DFT results

KAgThS$_{3}$ in Cmcm | r²SCAN+rVV10 | volume: 25.6 Å3/atom
K$_{2}$WCl$_{4}$F$_{2}$ in C2/m | r²SCAN+U+rVV10 | volume: 22.2 Å3/atom
Ca2Zn12Al5 in R-3m | DFT-r2SCAN | volume: 16.4 Å3/atom
NaCuPu$_{2}$O$_{8}$ in P$\bar{1}$ | DFT-r2SCAN | volume: 12.7 Å3/atom
antiferroelectric sodium cyanide in Pmmn | DFT-r2SCAN | volume: 15.7 Å3/atom
C$_{10}$H$_{11}$N$_{3}$O$_{2}$S in Cc | r²SCAN+rVV10 | volume: 9.7 Å3/atom
La$_{5}$As$_{4}$Br in I4/m | r²SCAN+rVV10 | volume: 29.2 Å3/atom
NiRh$_{2}$PtAl$_{4}$ in R$\bar{3}$m | DFT-r2SCAN | volume: 13.2 Å3/atom
Sr$_{2}$Ni$_{4}$ZnSb$_{3}$ in P$\bar{4}$m2 | DFT-r2SCAN | volume: 19.7 Å3/atom
Ba$_{2}$ZnBiAs in P2$_{1}$/m | r²SCAN+rVV10 | volume: 35.5 Å3/atom
Ca$_{2}$Pd$_{4}$AlSi$_{3}$ in P$\bar{4}$m2 | DFT-r2SCAN | volume: 17.7 Å3/atom
C30H26MnN4O4S2 in P-1 | r²SCAN+rVV10 | volume: 10.1 Å3/atom
Au$_{5}$Al$_{4}$ in Immm | DFT-r2SCAN | volume: 16.5 Å3/atom
Ag3AuIn2 in Cmmm | DFT-r2SCAN | volume: 19.0 Å3/atom
C$_{10}$H$_{8}$O$_{2}$ in P2$_{1}$ | r²SCAN+rVV10 | volume: 9.0 Å3/atom [lab value: volume = 9.70 Å³/atom (200 K, diffraction)]
CuS$_{2}$Br in P2$_{1}$/c | r²SCAN+rVV10 | volume: 23.2 Å3/atom
Y$_{5}$ZnTe$_{4}$ in I4/m | r²SCAN+rVV10 | volume: 28.4 Å3/atom
Cs4CdSb2 in R-3m | r²SCAN+rVV10 | volume: 54.1 Å3/atom
FrCuPuTe$_{3}$ in Cmcm | r²SCAN+rVV10 | volume: 35.5 Å3/atom
Ba$_{3}$Ge$_{2}$Bi in Pmc2$_{1}$ | DFT-r2SCAN | volume: 37.8 Å3/atom
Cs2KReO4 in I-4 | DFT-r2SCAN | volume: 22.2 Å3/atom
RbPuSnI$_{6}$ in P312 | r²SCAN+U | volume: 50.2 Å3/atom
Ca$_{2}$FeNpO$_{6}$ in P$\bar{1}$ | r²SCAN+U | volume: 13.1 Å3/atom
MoCrCo$_{2}$ in P4/mmm | DFT-r2SCAN | volume: 12.3 Å3/atom